crystal & space group & system & experiment & theory & result \\
\hline
PbNb$_2$O$_6$ & C2/m & - & - & GGA-PBEsol & B$_0$ 95 GPa \\
Zr$_2$Ag$_3$ & I4/mmm & - & - & r2SCAN meta-GGA & electronic DOS in a window of about ±0.2 eV centered on the Fermi energy 0.994 states/eV per atom; orientationally averaged unscreened plasma frequency 3.029 eV; intraband plasma frequency ω$_p$ (E ∥ ab) 3.270 eV; Drude plasma energy ħω_p along the c axis 2.480 eV; direction-averaged resistivity scaling figure of merit (ρ$_{0λ}$) 14.63 10⁻¹⁶ Ω m²; bulk resistivity × MFP, basal plane 12.27 10⁻¹⁶ Ω m² \\
In2GaPSb2 & I-4m2 & - & - & GGA-PBEsol & elastic stiffness c44 34.40 GPa; Voigt-Reuss-Hill Poisson ratio ν$_{VRH}$ 0.281; estimated Vickers hardness (empirical correlation) 4.038 GPa; longitudinal acoustic velocity (polycrystalline average) 4.029 km/s; shear sound speed (polycrystalline) 2.224 km/s; Θ$_D$ (elastic) 239.1 K \\
ordered TiNbSe$_{0.5}$S$_{0.5}$ & Imma & - & - & vdW-DF-cx & electronic DOS in a window of about ±0.4 eV centered on the Fermi energy 0.654 states/eV per atom \\
ordered Sc$_{0.6}$Al$_{0.4}$N & R$\bar{3}$m & - & - & GW (G0W0 from r2SCAN) & theoretical E$_g$^dir 2.779 eV \\
CuPt-ordered GaAs$_{0.5}$P$_{0.5}$ & - & - & GaAs0.5P0.5 (alloy, F-43m): band gap = 2.0 eV (300 K) & HSE12 & theoretical electronic band gap 2.13 eV \\
ordered Zr$_{0.75}$Ti$_{0.25}$S$_2$ & P1 & - & - & PET-OMAD-S (machine-learned potential) & E$_f$ -1.48 eV atom⁻¹ \\
CaMgAu2Sn & I-4m2 & - & - & optB86b-vdW & E$_f$ -0.59 eV atom⁻¹ \\
LiSO$_3$F & C2/m & +1.5% biaxial strain in the (001) plane & - & r2SCAN+D3(BJ) & lowest q = 0 optical phonon frequency ν$_{opt}$ (minus sign if imaginary) 22.52 cm^-1 \\
MgLaNi$_2$Ge$_2$ & P$\bar{3}$m1 & on the lattice of MgLaNi2Si2 & - & GGA-PBEsol & out-of-plane (c-axis) ρλ product 17.81 10⁻¹⁶ Ω m² \\
ZnS & R3m & on the lattice of ZnSe & unstrained ZnS (sphalerite, F-43m): band gap = 3.6 eV (at Γ) & TASK & theoretical E$_g$^dir 3.250 eV \\
SrZnO$_2$ & R$\bar{3}$m & at 12 GPa & SrZnO2 (Pnma): band gap = 3.95 eV (nanostructure, optical absorption edge) & PBEsol+D3(BJ)+U & theoretical electronic band gap 2.48 eV \\